Simulation summary

HSE06@PBE gives rutile-type SiO2 (+1% biaxial strain in the (001) plane) a computed width of the largest electronic gap close to EF of 7.028 eV and a computed highest occupied to lowest unoccupied eigenvalue gap of 7.028 eV. In the lab, unstrained SiO2 (P42/mnm) shows an optical gap of 8.75 eV (single crystal, 290 K, optical absorption threshold). LDA predicts that silicon on the gallium site (Si_Ga) (site 1 of 2) in gallium aluminum arsenide (Ga2AlAs3) (P3m1) (1 of 8 replaced) has a computed width of the largest electronic gap close to EF of 0.399 eV and a computed highest occupied to lowest unoccupied eigenvalue gap of 0.000 eV.